Simulation summary

* MgTa2O5 [Cmcm]: DFT-r2SCAN formation energy -2.8 eV per atom
* Sc11TiCo7B16 [P6/mmm], (0001) surface: DFT-r2SCAN surface energy 1.8 J/m²
* ordered FeGa1.5Al2.5 [P4/mmm]: DFT-r2SCAN formation energy 0.0 eV per atom
* Hf2Re5Al3 [R-3m]: DFT-r2SCAN volume 15 Å³ per atom
* CoGaSn2Sb3 [P1]: r2SCAN+rVV10 density 6.52 g/cm³, energy above competing phases 69 meV/atom, states at Fermi level 0.21 per eV per atom
* Mn2FeCo [C2/m]: DFT-r2SCAN density 7.54 g/cm³, energy above competing phases 76 meV/atom, cohesive energy 4.06 eV/atom, states at Fermi level 0.32 per eV per atom
* CuSe2O5 [C2/c]: r2SCAN+U+rVV10 net moment per magnetic atom with spins free to turn 0.00 μB
* SrTcO3 [Pnma]: DFT-HSE06 largest atomic moment 1.61 μB, magnetisation 0.00 T, lead of parallel spins over the best other order -298.1 meV per magnetic atom; vs observed: ordered moment 1.9 μB (perovskite, powder, for Tc, earlier experiment)
* Bi2VTe5 [Pm]: r2SCAN+rVV10 (remark: the magnetic order is undecided) magnetic moment 0.4 μB per atom
* SrGa4O7 [C2/c]: DFT-r2SCAN density 4.65 g/cm³, energy above competing phases 4 meV/atom, cohesive energy 5.06 eV/atom
* W2Mo9MnC6 [Cm]: DFT-r2SCAN density 10.14 g/cm³, energy above competing phases 34 meV/atom, cohesive energy 6.51 eV/atom, states at Fermi level 0.48 per eV per atom
* Co2TiSi [Fm-3m], (110) surface: DFT-r2SCAN work function 4.4 eV
* EuNb2V2 [P-3m1]: DFT-r2SCAN (remark: the magnetic order is undecided) largest atomic moment 7.29 μB, magnetisation 0.00 T, size of the spin polarisation at Fermi level 0.00 %
* AgInPo2 [I-42d]: r2SCAN+rVV10 bulk modulus 37 GPa
* LaRuSi [P4/nmm]: r2SCAN+rVV10 volume 21 Å³ per atom; vs observed: volume 20.92 Å³/atom (diffraction)
* NiFe2O4 [I212121]: r2SCAN+U formation energy -1.6 eV per atom; vs observed: NiFe2O4 (cubic, Fd-3m): formation enthalpy -1077 kJ/mol
* ordered In0.8Al0.2N [Cc]: DFT-r2SCAN volume 14 Å³ per atom
* Fe2Re4O16(S2)·12H2O [P-1]: r2SCAN+rVV10 volume 12 Å³ per atom
* ScRuMoO6 [P21/c]: DFT-r2SCAN volume 11 Å³ per atom
* ZrWMoO7 [P1]: r2SCAN+rVV10 density 6.74 g/cm³, energy above competing phases 79 meV/atom, cohesive energy 6.67 eV/atom, states at Fermi level 0.08 per eV per atom
* Y4Zr4O5N4I6 [I-4m2]: r2SCAN+rVV10 magnetic moment 0.0 μB per atom
* VN [P42/mcm], no spin: DFT-r2SCAN volume 9 Å³ per atom; vs observed: VN (Fm-3m): volume 8.79 Å³/atom (diffraction)
* Ba5YO6 [C2/m]: DFT-r2SCAN formation energy -2.9 eV per atom
* BaCo4Pt2 [P-3]: DFT-r2SCAN (remark: the magnetic order is undecided) magnetic moment 1.0 μB per atom